Simulation summary

- copper disulfide [Pnnm]: SevenNet-0 (machine-learned potential) atomic volume 16.5 A^3/atom; vs expt.: CuS2 (P21): volume = 15.46 Å³/atom (293 K, diffraction)
- WMoC [Pnc2], F(C) defect (next to 4 Mo and 2 W), with 25% fluorine: revPBE mean density of states in a window of roughly ±0.4 eV centred on EF 0.631 states/eV per atom